First-principles data

GaSe, I substituting for Se in a sheet, 1-in-18 replacement
functional: r2SCAN meta-GGA
lattice parameter a: 3.815 angstrom
distance between the outermost atomic planes: 4.934 angstrom
mean dopant-site bond length (CN = 3): 2.806 angstrom
change in the in-plane area per atom: 2.459 %

Pd₂InSb (Pmma)
functional: DFT (PBE)
lattice parameter a: 5.248 angstrom
lattice parameter b: 5.266 angstrom
lattice parameter c: 5.659 angstrom
D_calc: 9.544 g cm⁻³
average nearest-neighbor distance: 2.738 angstrom
min. internuclear distance: 2.687 angstrom

Ga₅ScN₆ (R3), P substituting for N (site 3 of 4), 1-in-12 replacement
functional: r2SCAN meta-GGA
lattice parameter a: 5.698 angstrom
lattice parameter c: 16.00 angstrom
mean dopant-site bond length (CN = 4): 2.253 angstrom
relative variation of the volume per atom: 5.524 %

HfVMo₂ (P2/m), Ta substituting for vanadium, 25% Ta-doped
functional: DFT (PBEsol)
lattice parameter a: 2.839 angstrom
lattice parameter b: 4.345 angstrom
lattice parameter c: 5.306 angstrom
mean dopant-site bond length (CN = 14): 2.954 angstrom
relative variation of the volume per atom: 1.755 %

paracostibite (CoSbS)
functional: DFT (PBEsol)
lattice parameter a: 5.751 angstrom
lattice parameter b: 5.887 angstrom
lattice parameter c: 11.51 angstrom
D_calc: 7.251 g cm⁻³
average nearest-neighbor distance: 2.326 angstrom
min. internuclear distance: 2.240 angstrom
experiment: a = 5.842, b = 5.951, c = 11.666 Å (diffraction, on the paper's own axes), density 6.9 g/cm³ (parastibite, orthorhombic)

In₇PAs₆ (R3), Zn substituting for In (site 1 of 3), 1-in-14 replacement
functional: r2SCAN meta-GGA
lattice parameter a: 11.28 angstrom
lattice parameter c: 10.51 angstrom
mean dopant-site bond length (CN = 4): 2.461 angstrom
relative variation of the volume per atom: -1.806 %

NbSbI (P6̄m2)
functional: rev-vdW-DF2
lattice parameter a: 3.468 angstrom
lattice parameter c: 14.66 angstrom

Tl₂O (R3̄m)
functional: PBE+D3(BJ)
lattice parameter a: 3.566 angstrom
lattice parameter c: 37.61 angstrom
D_calc: 10.22 g cm⁻³
average nearest-neighbor distance: 2.553 angstrom
mean interlayer spacing ⟨d⟩: 6.268 angstrom
experiment: a = 3.516, c = 37.67 Å (trigonal), density 10.45 g/cm³

GaAl₂N₃ (Cm)
functional: DFT (PBE)
lattice parameter a: 11.57 angstrom
lattice parameter b: 3.158 angstrom
lattice parameter c: 7.477 angstrom

Pb4SnTe5 (R-3m)
functional: r2SCAN meta-GGA
lattice parameter a: 4.598 angstrom
lattice parameter c: 56.36 angstrom
D_calc: 7.654 g cm⁻³
average nearest-neighbor distance: 3.245 angstrom
min. internuclear distance: 3.203 angstrom

LiYGa4 (P-6m2)
functional: DFT (PBE)
lattice parameter a: 4.365 angstrom
lattice parameter c: 6.901 angstrom
experiment: a = 4.317, c = 6.872 Å (diffraction)

SrPtAs (P6₃/mmc), Pb substituting for As, 1-in-8 replacement
functional: DFT (PBE)
lattice parameter a: 4.354 angstrom
lattice parameter c: 9.060 angstrom
mean dopant-site bond length (CN = 3): 2.711 angstrom
relative variation of the volume per atom: 2.430 %

ordered InSe₀.₅S₀.₅ (P6̄m2), Te substituting for Se, 1-in-8 replacement
functional: PBE+D3(BJ)
lattice parameter a: 3.960 angstrom
lattice parameter c: 16.60 angstrom
mean dopant-site bond length (CN = 3): 2.791 angstrom
relative variation of the volume per atom: 1.405 %

ordered Al₀.₅InGa₀.₅O₃ (P6̄m2), Zn substituting for In, 1-in-6 replacement
functional: DFT (PBE)
lattice parameter a: 3.309 angstrom
lattice parameter c: 12.07 angstrom
mean dopant-site bond length (CN = 6): 2.145 angstrom
relative variation of the volume per atom: -1.355 %

ordered Hf₀.₅Zr₀.₅Mo₂ (F4̄3m), W substituting for Hf, 1-in-4 replacement
functional: DFT (PBE)
lattice parameter a: 7.564 angstrom
mean dopant-site bond length (CN = 16): 3.154 angstrom
relative variation of the volume per atom: -1.146 %

Ti4O5 (I4/m), F substituting for O (5-fold site), 1 in 20
functional: r2SCAN meta-GGA
lattice parameter a: 6.651 angstrom
lattice parameter c: 4.122 angstrom
mean dopant-site bond length (CN = 5): 2.287 angstrom
relative variation of the volume per atom: 1.156 %